Computed values

Q: What does MACE-MPA-0 (machine-learned potential) give for Sr2HfTiO6 (I4/m)?
A: The lowest optical phonon at the zone centre (negative if imaginary) is -39.33 cm⁻¹.

Q: What does DFT (PBEsol) give for SnNbS2 (P6_3/mmc) (remark: doubtful)?
A: The density of states within about 0.4 eV of the Fermi level is 0.341 states/eV per atom.

Task: estimate the DFT-LDA result for a sheet of BN (P-6m2) (3 layers).
Answer: cleavage energy 0.16 J/m2

Q: What does DFT (PBE) give for a thin (0001)-oriented layer of Co2Fe (≈12-Å-thick layer, film plane {111} in the underlying cubic frame, outermost Co exchanged for Mn) (remark: doubtful)?
A: The mean distance to the nearest neighbour is 2.430 Å, the height between the outermost atoms is 10.03 Å and the distance from a replaced site to the nearest atom of the rest of the film is 2.412 Å.

Q: What does DFT (PBE) give for fluorite magnesium fluoride?
A: The calculated band gap is 6.14 eV.
In experiments on MgF2 (P42/mnm), the band gap is 12.4 eV (reflectance).

Task: estimate the MEAM (force field) result for Ni3Co2 (Immm).
Answer: lowest optical phonon at the zone centre (negative if imaginary) 138.8 cm⁻¹

Task: estimate the r2SCAN meta-GGA result for As_{S} in Na2BaS2 (P-3m1) (sublattice concentration 1/12).
Answer: substitution energy 3.38 eV

Task: estimate the DFT-LDA result for Bi_{Te} (next to 2 Mo and 1 Re) in ReMoS2Te2 (Imm2) (doped with 12.5% bismuth) (remark: doubtful: the average over energy may be far from the value at the Fermi level itself, and can even change the other way).
Answer: density of states within about 0.4 eV of the Fermi level 0.360 states/eV per atom

Q: What does DFT (PBEsol) give for Ta3Nb3AsP5 (Cm)?
A: The energy of mixing from TaNbP2 and TaNbAs2 in the Cm structure is 5.334 meV/atom.

Q: What does DFT-LDA give for Mg_{V}[0] in magnesium metavanadate (C2/m) (27-atom supercell, elemental reference states) (remark: doubtful: it includes the strain energy of another functional's geometry)?
A: The formation energy is 5.42 eV.

Task: estimate the DFT-LDA result for a (110) slab of zinc-blende indium phosphide (8.4 Å thick layer) (remark: doubtful: it includes the strain energy of another functional's geometry).
Answer: surface energy 0.76 J/m2
In experiments on it, the surface energy is 0.86 J/m² ((110) face, fracture surface energy).

Q: What does PBE+D3 give for an atomically thin sheet of antimony tribromide (C2/m) (1 layer thick)?
A: The ionization potential is 6.66 eV.